Simulation summary

Task: estimate the HSE06@PBE result for CaF2 (Fm-3m, No. 225) (biaxially strained by -3% in the (001) plane, cell otherwise fixed).
Answer: calculated E_g^dir 10.04 eV
Measurements on unstrained CaF2 (Fm-3m) find a smallest direct gap of 12.1 eV (far-UV reflectance).

Task: estimate the HSEsol result for Pb2SeTe (P-4m2).
Answer: calculated E_g^dir 1.111 eV
In experiments on PbSe0.5Te0.5 (alloy, Fm-3m), the band gap is 0.3 eV (300 K, optical gap).

Q: What does HSE06@PBE give for Ta2O5 (Cm, No. 8) (+1.5% shear deformation between [010] and [001])?
A: The calculated E_g^dir is 5.069 eV.
In the lab, unstrained Ta2O5 (Amm2) shows a band gap of 4.0 eV (powder, diffuse reflectance).

Q: What does PBE give for Mg3Zn4S2Se5 (R3m, No. 160)?
A: The calculated E_g^dir is 1.454 eV.